Computed values

| Crystal | Symmetry | Case | Theory | Result | experiment |
|---|---|---|---|---|---|
| tetragonal GeSiSn$_{2}$ | #115 | -0.5% (001) biaxial strain | GGA-PBEsol | lowest optical phonon at the zone centre (negative if imaginary) 58.34 cm⁻¹ | - |
| corundum-type Mg$_{4}$O$_{9}$Ta$_{2}$ | - | +1.5% (11$\bar{2}$0) biaxial strain | GGA-PBEsol | theoretical band gap 4.29 eV | - |
| rhombohedral CGeSiSn | #160 | uniaxial strain ε = +2% along [0001] | GGA-PBE | volume 19.3 Å³/atom | - |
| orthorhombic Al$_{4}$O$_{5}$ | #63 | - | GGA-PBEsol | formation energy -2.65 eV/atom | - |
| tetragonal Ir$_{2}$Pd | #139 | - | GGA-PBE | lattice constant a 2.755 Å; lattice constant c 11.69 Å; density 18.38 g/cm³; mean distance to the nearest neighbour 2.691 Å; shortest distance from Ir to its first shell of neighbours 2.659 Å; longest distance from Ir to its first shell of neighbours 2.804 Å | - |
| TiAgAl2 | P4/mmm | - | r²SCAN | density of states within about 0.2 eV of the Fermi level 0.463 states/eV per atom; mean Fermi velocity 4.837 10⁵ m/s | - |
| tetragonal BaBiBrO$_{2}$ | #107 | - | PBE+D3(BJ) | formation energy -1.97 eV/atom | - |
| monoclinic Cd$_{2}$MoO$_{8}$W | #3 | uniaxial strain ε = -1.2% along [001] | GGA-PBEsol | theoretical smallest direct gap 2.584 eV | - |
| Ni2NBr | P3m1 | - | GGA-PBE | formation energy 0.28 eV/atom | - |
| orthorhombic MoNi$_{2}$Ru | #47 | - | MACE-MPA-0 (machine-learned potential) | bulk modulus 255 GPa | - |
| orthorhombic NbO$_{4}$Sb | #65 | - | GGA-PBEsol | lattice constant a 7.013 Å; lattice constant b 7.127 Å; lattice constant c 3.180 Å; density 5.822 g/cm³; mean distance to the nearest neighbour 2.026 Å; shortest distance from Nb to another atom 1.948 Å | NbO4Sb (stibiocolumbite, Pna21): density 5.728 g/cm³ (calculated from X-ray cell) |
| hexagonal dihafnium sulfide (Hf$_{2}$S) | #194 | P = 12 GPa | GGA-PBE | lattice constant a 3.281 Å; lattice constant c 11.59 Å; density 11.96 g/cm³; mean distance to the nearest neighbour 2.568 Å; shortest distance from Hf to its first shell of neighbours 2.568 Å; longest distance from Hf to its first shell of neighbours 2.568 Å | Hf2S (P63/mmc) at ambient pressure: a = 3.377, c = 11.851 Å (powder, X-ray diffraction), density 11 g/cm³ (x-ray) |